Computed values

According to DFT-PBEsol, the (11-20) face of Y₄ZnC₂Bi [No. 187] (5.4 Å film) has a WF of 3.22 eV.
According to DFT (r2SCAN), the (10-10) surface of Y3Sb2S [P-3m1] (14.4 Å film) has a specific surface energy of 1.39 J/m².
According to r²SCAN+D3(BJ), ordered SnPtS₂.₅Se₁.₅ [No. 156] has a cell length a of 3.664 angstrom and a lattice constant c of 22.38 angstrom.
According to vdW-DF-C09, sulfur substituting for oxygen (SO) in La₅B₂N₄O₂ [No. 2] (1 in 4) has a density of states N(E) averaged over approximately E_F ± 0.4 eV of 0.250 states/eV per atom.
According to HISS, a film, in (001) orientation, of CaO₂ (about 14 Å thick) has a calculated band gap of 4.91 eV.
According to N12, In₂CuAu₃Sn₃ [No. 156] has a density of states N(E) averaged over approximately E_F ± 0.2 eV of 0.340 states/eV per atom.
According to PET-MAD-S 1.6 (machine-learned potential), the neutral hafnium vacancy (VHf) in ordered Hf₀.₅Ti₀.₅Ir₂Zn [No. 123] (32-atom cell, from the pure elements) has a formation enthalpy of 4.76 eV.
At the PBEsol+DMFT level, the (010) face of Mn₂Ag₂AlS₆ [No. 12] (10.1 Å film) shows a maximum PM-phase persistent d-shell moment of 3.548 Bohr magnetons and a largest instantaneous d-electron local moment of 3.722 Bohr magnetons.
At the DFT-PBEsol level, neutral lead on the iron site (PbFe) (site 2 of 2) in PbFe₂P₄O₁₄ [No. 2] (42-atom cell) (remark: not the ground state) shows a net spin magnetic moment per cell of 14 Bohr magnetons and a largest single-site spin moment (m_max) of 3.907 Bohr magnetons.
At the DFT (r2SCAN) level, the neutral oxygen vacancy (VO) (site 1 of 3) in a sheet of As₂O₃ (20-atom cell, O-rich) shows a formation enthalpy of 3.00 eV.
At the DFT (r2SCAN) level, the (101) surface of Ti3Sb [I4/mcm] (7.0 Å film) shows a WF of 3.60 eV.
At the DFT-PBEsol level, Mg3CdTa4Cu16 [P-43m] shows a formation enthalpy of 0.10 eV/atom.
At the DFT (r2SCAN) level, EuIn₄ [No. 12] shows a V/N of 27.9 Å3/atom. As measured, it has a volume of 27.29 Å³/atom (diffraction).
At the DFT (r2SCAN) level, the (11-20) face of Au₅In₂Sb₂ [No. 164] (6.1 Å film) (remark: doubtful: the cell's symmetry or starting geometry may have kept it from a lower structure) shows a specific surface energy of 0.64 J/m².
According to DFT (r2SCAN), Ga5AlAs2Sb4 [Pm] has a formation enthalpy of -0.29 eV/atom.
At the evGW0@PBEsol level, ordered MgMo₀.₅W₀.₅N₂ [No. 12] shows a calculated band gap of 1.45 eV.